| Crystal | Symmetry | System | expt. | Method | Result |
|---|---|---|---|---|---|
| cubic K2TlScBr6 | Fm-3m | at 2 GPa | - | DFT-PBEsol | a-axis length 11.07 angstrom; volumetric mass density 3.950 g/cm^3; avg. NN distance r_NN 2.884 angstrom; minimum first-shell coordination distance d_min of K 3.919 angstrom; d_max from K to its first coordination shell 3.919 angstrom; volume strain ε_V -8.184 % |
| rhombohedral AsFeO3 | R3m | - | - | DFT-PBE | a-axis length 5.600 angstrom; lattice parameter c 7.403 angstrom; volumetric mass density 4.429 g/cm^3; avg. NN distance r_NN 1.867 angstrom; minimum first-shell coordination distance d_min of O 1.850 angstrom; d_max from O to its first coordination shell 1.936 angstrom |
| cubic ZrPdSn | F-43m | -0.75% biaxial strain in the (111) plane | unstrained ZrPdSn (AgAsMg type, F-43m): density 8.32 g/cm³ (powder, X-ray density); unstrained ZrPdSn (F-43m): a = 6.321 Å (diffraction) | DFT-PBE | a-axis length 6.371 angstrom; volumetric mass density 8.125 g/cm^3; avg. NN distance r_NN 2.753 angstrom; minimum first-shell coordination distance d_min of Sn 2.754 angstrom; d_max from Sn to its first coordination shell 2.773 angstrom; strain along the (111) plane normal 0.576 % |
| marcasite-type FeSe2 | - | - | a = 4.788, b = 5.778, c = 3.582 Å (198 K, diffraction, on the paper's own axes), density 7.134 g/cm³ (ferroselite, 298 K, X-ray cell volume) | DFT-PBEsol | a-axis length 4.726 angstrom; lattice constant b 5.694 angstrom; lattice parameter c 3.549 angstrom; volumetric mass density 7.436 g/cm^3; avg. NN distance r_NN 2.330 angstrom |